DFT results

| Formula | Space group | measured | Method | Remark | Result |
|---|---|---|---|---|---|
| orthorhombic Nb3CP (130) surface | Cmcm | - | the study of adsorption in BEEF-vdW (on RPBE's structures) | - | standard deviation of the hydrogen adsorption energy over the BEEF-vdW ensemble 0.07 eV |
| Zr3O | R32 | - | LDA | - | net magnetization 0.00 Bohr magnetons per atom |
| trigonal calcium magnesium nitride (CaMg2N2) | P-3m1 | band gap 3.2 eV (trigonal P-3m1, powder, 300 K, diffuse reflectance) | HSE06 | - | computed minimum direct energy gap 3.28 eV |
| monoclinic In5Te | Cm | - | r2SCAN | - | crystallographic density D_x 6.65 g/cm³; cohesive energy E_c 2.47 eV per atom; density of states at the Fermi energy 0.41 per eV per atom |
| Tm2TeS2 | Immm | - | r2SCAN+rVV10 | 4f moments left out | net magnetization 0.00 Bohr magnetons per atom |
| BiGaO3 | Pcca | - | r2SCAN+rVV10 | - | crystallographic density D_x 7.93 g/cm³; energy relative to competing phases 16 meV/atom; cohesive energy E_c 4.57 eV per atom |
| hexagonal ScMoSi (21-31) surface | P-62m | - | r2SCAN | - | γ_surf 2.10 J/m^2 |
| Th2Au2Hg | P4/mbm | - | r2SCAN | - | ΔH_f -0.64 eV per atom |
| tetragonal Au2GaBO4 | I-4 | - | r2SCAN | - | crystallographic density D_x 9.73 g/cm³; energy relative to competing phases 370 meV/atom; cohesive energy E_c 4.53 eV per atom; density of states at the Fermi energy 0.16 per eV per atom |
| orthorhombic TbAuIn2 | Cmcm | - | r2SCAN | 4f moments left out | net magnetization 0.00 Bohr magnetons per atom |
| tetragonal PdTeI | P42/mmc | - | r2SCAN | - | net magnetization 0.00 Bohr magnetons per atom |
| tetragonal Rb2ZnGeTe4 | I-42m | - | HSE06 | - | volume per atom 35.3 Å³/atom |
| tetragonal Ba11In6O3 | I4/mcm | - | r2SCAN+rVV10 | - | crystallographic density D_x 5.68 g/cm³; energy relative to competing phases -6 meV/atom; cohesive energy E_c 3.69 eV per atom; density of states at the Fermi energy 0.63 per eV per atom |
| rhombohedral La2GaTe | R-3m | - | r2SCAN+rVV10 | - | volume per atom 32.5 Å³/atom |
| CeCuSb2 | P4/nmm | - | r2SCAN | - | ΔH_f -0.78 eV per atom |
| orthorhombic Ba2PdGe3 (111) surface | Fmmm | - | r2SCAN | - | γ_surf 0.61 J/m^2 |